lanthanum yttrium oxide (La3YO6) (Cm)
functional: DFT (LDA)
average of the 4 shortest interatomic distances from the Y site: 2.223 Å

InB2N3 (Cmc2_1)
functional: DFT-PBEsol
E_form: -0.41 eV/atom

SbAlSe2Te (R3m)
functional: PBE+D3(BJ)
elastic stiffness coefficient c33: 44.51 GPa
elastic stiffness coefficient c44: 13.95 GPa
Voigt-Reuss-Hill Poisson ratio ν_VRH: 0.295

Ge3Si13 (Cm), biaxially strained by -1.6% in the (001) plane
functional: DFT-PBE
longest Ge–neighbour distance in the first coordination sphere: 2.452 Å
out-of-plane strain ε_⊥ for the (001) orientation: 0.985 %

Rb4Pd3Ni3S8 (C2), +2% biaxial strain in the (001) plane
functional: DFT-PBE
average volume per atom: 25.4 Å3/atom

titanium germanide (TiGe) (I-4m2)
functional: SevenNet-0 (machine-learned potential)
E_form: -0.35 eV/atom

lead hafnium titanium oxide (Pb2HfTiO6) (P4mm), +1.5% (100) biaxial strain, out-of-plane dimension fixed
functional: PBEsol+U
calculated minimum vertical band gap: 2.819 eV

indium gallium phosphide (InGaP2) (P3m1), +1% axial strain in the [11-20] direction
functional: PBE+D3(BJ)
strain energy per atom: 0.709 meV atom⁻¹
axial stress under uniaxial loading (tensile positive): 0.962 GPa

GeAs2S2Te2 (R3m)
functional: rev-vdW-DF2
a: 3.887 Å
c: 38.16 Å
mass per unit volume: 5.406 g cm⁻³
mean distance to the closest neighbouring atom: 2.698 Å

MnCoTe (F-43m)
functional: DFT (LDA)
D(E) averaged from about 0.2 eV below to about 0.2 eV above E_F: 0.417 states/eV per atom
avg. Fermi velocity v_F: 4.612 10⁵ m/s
electron spin polarization in an energy window around E_F: 99.99 %
maximum site-projected spin moment: 3.738 μB

barium lanthanum ruthenium oxide (Ba2LaRuO6) (P-1)
functional: DFT (LDA)
remark: doubtful: it includes the strain energy of another functional's geometry
E_form: -2.76 eV/atom

Li4C2PN3 (Amm2), +2.4% uniaxial strain along [001]
functional: DFT-PBEsol
longest C–neighbour distance in the first coordination sphere: 1.245 Å
⟨ε_⊥⟩: -1.060 %

MgNa2SnSe4 (C2/m)
functional: PET-OMAD-S (machine-learned potential)
E_form: -0.91 eV/atom

boron arsenide (BAs) (Fm-3m)
functional: DFT-PBEsol
D(E) averaged from about 0.2 eV below to about 0.2 eV above E_F: 0.387 states/eV per atom
avg. Fermi velocity v_F: 12.17 10⁵ m/s

Mn-Co-Ga-Sn compound Mn3Co6Ga2Sn (P-3m1)
functional: DFT (LDA)
D(E) averaged from about 0.4 eV below to about 0.4 eV above E_F: 0.625 states/eV per atom
maximum site-projected spin moment: 2.691 μB

CdCl2-type nickel(II) chloride, biaxially strained by -4.5% in the (0001) plane
functional: B3LYP
calculated electronic band gap: 3.64 eV
experiment: unstrained NiCl2 (R-3m): band gap = 4.7 eV

Si3Ge2Sn (P3m1), +2.4% (10-10) biaxial strain, out-of-plane dimension fixed
functional: SevenNet-0 (machine-learned potential)
strain energy per atom: 11.60 meV atom⁻¹
mean in-plane stress (negative in compression): 3.127 GPa

barium calcium fluoride (BaCaF4) (R-3m), +1.5% (11-20) biaxial strain, out-of-plane dimension fixed
functional: HSE06@PBE
calculated electronic band gap: 8.51 eV

Lu-Sn compound Lu5Sn3 (P6_3/mcm)
functional: DFT-PBEsol
G_VRH: 51.14 GPa
VRH-averaged elastic modulus E: 124.6 GPa
elastic stiffness coefficient c11: 157.9 GPa
elastic stiffness coefficient c12: 52.53 GPa
elastic stiffness coefficient c13: 31.14 GPa
elastic stiffness coefficient c33: 126.9 GPa

iron distannide (FeSn2) (Fmmm), under uniaxial strain of +2% in the [001] direction, other dimensions fixed
functional: DFT-PBEsol
mean distance to the closest neighbouring atom: 2.720 Å
shortest bond length from Fe to its first coordination sphere: 2.625 Å
longest Fe–neighbour distance in the first coordination sphere: 2.784 Å

indium gallium aluminum nitride (InGa3Al2N6) (R3), biaxially strained by -3% in the (0001) plane
functional: DFT (LDA)
hole effective mass m_h* harmonically averaged over directions: 0.534 m0

manganese zinc titanium oxide (MnZnTiO4) (Imma), under uniaxial strain of +1.5% in the [001] direction, other dimensions fixed
functional: DFT-PBE
D(E) averaged from about 0.4 eV below to about 0.4 eV above E_F: 0.304 states/eV per atom
electron spin polarization in an energy window around E_F: 48.01 %
maximum site-projected spin moment: 3.850 μB
strain energy per atom: 1.243 meV atom⁻¹
axial stress under uniaxial loading (tensile positive): 3.048 GPa

clausthalite (lead selenide)
functional: GW (G0W0 from PBE)
calculated electronic band gap: 0.73 eV
experiment: band gap = 0.27 eV (halite)

InAlNSb (P3m1), -2% axial strain in the [0001] direction
functional: DFT (LDA)
remark: doubtful
strain energy per atom: 3.103 meV atom⁻¹

Sc2O3 (R-3)
functional: DFT-PBEsol
E_form: -3.55 eV/atom
experiment: Sc2O3 (cubic, Ia-3): formation enthalpy = -1909 kJ/mol

SnGeSi2S8 (P3)
functional: MACE-MPA-0 (machine-learned potential)
lowest zone-center optical phonon frequency (negative if imaginary): -154.9 cm^-1

S (P3221)
functional: DFT-PBEsol
calculated electronic band gap: 1.86 eV
experiment: S (Fddd): band gap = 2.5 eV

sodium lutetium chromium oxide (Na4LuCrO5) (Cmcm)
functional: PBE+U
a: 10.44 Å
lattice parameter b: 5.585 Å
c: 10.53 Å

Y6ScAlN8 (C2/m)
functional: DFT-PBEsol
E_form: -1.74 eV/atom

hafnium titanium silicide (Hf4TiSi5) (Immm)
functional: DFT-r2SCAN
E_form: -0.56 eV/atom

nickel monosilicide (NiSi) (P4/mmm)
functional: DFT-PBEsol
remark: without LO-TO splitting
highest-frequency Γ mode without LO–TO splitting: 271 cm^-1
experiment: NiSi (Pnma): highest zone-centre phonon = 398 cm⁻¹ (film, Raman scattering at room temperature)

full-Heusler Co2FeGa
functional: DFT-r2SCAN
Debye temperature (elastic): 511.3 K